crystal  space group  case  method  remark  result  expt.
HgGa4P4Se  R3m, #160  (0001) plane strained biaxially by +0.75%  DFT (r2SCAN)  -  computed band gap Eg 1.18 eV  -
calcium gallium arsenide CaGa2As2  R-3m, #166  -  DFT-PBEsol  -  B0 60 GPa  -
Sr4Te3S  Pm-3m, #221  -  DD-PBE0  -  computed band gap Eg 2.84 eV  -
Li4Cl3Br  Pm-3m  +2.4% biaxial strain in the (001) plane  DFT (r2SCAN)  -  strain energy 3.576 meV atom⁻¹; average in-plane stress (tensile positive) 1.265 GPa  -
Rb3TaSeTe3  R3m  -  DFT (r2SCAN)  -  mass density 4.427 g/cc; average nearest-neighbor distance 2.847 Å; cell length a 12.62 Å; unit-cell parameter c 7.333 Å; mean distance d_avg of the 5 nearest atoms from the Rb site 3.654 Å  -
intermetallic Nb2WMo  Cmm2, #35  -  MACE-MPA-0 (machine-learned potential)  without LO-TO splitting  highest Γ-point phonon frequency 225 cm⁻¹  -
HgCd3Se2Te2  Cmm2, #35  -  DFT (LDA)  -  formation enthalpy -0.35 eV/atom  -
HfZr2SiO8  I-42m, #121  -  RPA@r2SCAN  -  ΔH_mix relative to Zr3SiO8 (I-42m) and Hf3SiO8 (I-42m) 0.475 meV atom⁻¹  -
B1 MgO  -  uniaxial ε_[111] = +1.5%, ε⊥ = 0  DFT (LDA)  -  strain energy 2.364 meV atom⁻¹; longitudinal stress in uniaxial tension (+) or compression (−) 5.438 GPa  -
potassium scandium telluride KScTe2  R3m, #160  -  mBJ  -  computed band gap Eg 1.43 eV  -
As2SSe2  R-3m, #166  (0001) plane strained biaxially by +1.5%  HSE06+D3(BJ)  -  computed band gap Eg 0.57 eV  unstrained As2SSe2 (amorphous): optical gap = 1.62 eV (298 K, glass; edge at 15% transmission, 0.178 cm thick (absorption about 8 cm-1), optical transmission)
Li2SiSe3  Cc  -  DFT (r2SCAN)  -  cell volume per atom 22.9 A^3/atom  -
yttrium hafnium platinum silicide YHfPt4Si2  P-6m2, #187  lattice fixed to that of YHfPt4Ga2  hybrid DFT (HSE06)  -  computed band gap Eg 0.00 eV  -
InGa3Al2P2As4  P1, #1  -  GFN1-xTB (tight binding)  -  GH 27.69 GPa; Hill Young's modulus EH 72.49 GPa; Γ-point frequency of the computational cell's topmost phonon branch 408.7 cm⁻¹; Poisson's ratio from the Hill-averaged bulk and shear moduli 0.309; empirical Vickers hardness estimate 4.181 GPa; longitudinal sound velocity vl (polycrystalline) 4.741 km/s  -
silver zinc titanium sulfide Ag2ZnTiS4  I-4, #82  -  DFT (r2SCAN)  -  formation enthalpy -0.85 eV/atom  -
Rb4Li4Te3Se  I4mm, #107  -  hybrid DFT (HSE06)  -  formation enthalpy -1.21 eV/atom  -
NbSnS2Se2  P-3m1  -  DFT (LDA)  -  formation enthalpy -0.67 eV/atom  -
intermetallic RuAl  P4/mmm, #123  -  hybrid DFT (HSE06)  -  computed band gap Eg 0.00 eV  RuAl (Pm-3m): band gap = 0 eV (metallic, no gap)
gallium aluminum nitride GaAl4N5  I-4, #82  -  SevenNet-l3i5 (machine-learned potential)  -  cell volume per atom 10.8 A^3/atom  -
intermetallic Mg2Sn3  R-3m, #166  -  PET-OMat-S (machine-learned potential)  -  cell volume per atom 25.3 A^3/atom  -
hafnium niobium phosphide HfNbP2  R3m, #160  -  SCAN  -  cell volume per atom 16.9 A^3/atom  -
Bi4S3OCl4  P3m1, #156  -  r2SCAN+rVV10  -  B0 24 GPa  -
zirconium molybdenum sulfide ZrMoS4  Pm, #6  (001) plane strained biaxially by +3%  r2SCAN+D3(BJ)  -  longest Mo bond length in the first coordination shell 2.468 Å; εzz (z normal to the (001) plane) -1.942 %  -
lanthanum silicide LaSi2  I41/amd, #141  lattice fixed to that of YSi2  DFT (r2SCAN)  -  lowest ω_opt(Γ) (< 0 if imaginary) 127.9 cm⁻¹  -